Lattice constant a: theory against experiment

YPt2B2C (I4/mmm): calculated: r²SCAN 3.777 Å | lab: 3.79 Å
BaPt4Ge12 (Im-3): calculated: r²SCAN 8.718 Å | lab: 8.684 Å (filled skutterudite); 8.693 Å (powder, 295 K, Guinier X-ray diffraction)
HgCr2S4 (Fd-3m): calculated: LDA 10.03 Å; rev-vdW-DF2 10.27 Å; r²SCAN 10.3 Å; PBEsol 10.17 Å; PBE 10.34 Å; LAK 10.45 Å; revTPSS 10.28 Å; HSE06 10.29 Å | lab: 10.237 Å (spinel)
CuBC4N4 (P-43m): calculated: PBEsol 5.37 Å; r²SCAN 5.386 Å; HSE06 5.441 Å | lab: 5.431 Å (X-ray diffraction)
gamma-GaSe (R3m): calculated: r2SCAN+rVV10 3.756 Å; rev-vdW-DF2 3.792 Å; r2SCAN+D3(BJ) 3.754 Å; PBE+D3(BJ) 3.779 Å; HSE06+D3 3.76 Å | lab: 3.74 Å (hexagonal, c = 23.86 polytype); 3.755 Å (3-layer polytype); 3.75 Å (3-layer polytype)
MgSiN2 (R-3m): calculated: r²SCAN 2.826 Å; PBEsol 2.831 Å; PBE 2.849 Å | lab: 2.838 Å (powder)
YCoIn5 (P4/mmm): calculated: r²SCAN 4.546 Å | lab: 4.551 Å
BaAu3Si (P4/nmm): calculated: r²SCAN 6.595 Å | lab: 6.488 Å (single crystal, single-crystal X-ray diffraction)
Yb3AuIn3Ge2 (P-62m): calculated: r²SCAN 7.343 Å | lab: 7.315 Å (293 K, diffraction)
YV4Fe8 (I4/mmm): calculated: PBEsol 8.293 Å | lab: 8.529 Å (ThMn12 type)
Sr2Cu3O4Cl2 (I4/mmm): calculated: LDA 5.348 Å; PBEsol 5.42 Å | lab: 5.462 Å (diffraction)
NbCr2 (P63/mmc): calculated: r²SCAN 4.868 Å; PBEsol 4.844 Å; PBE 4.9 Å | lab: 4.93 Å (MgZn2 type (C14))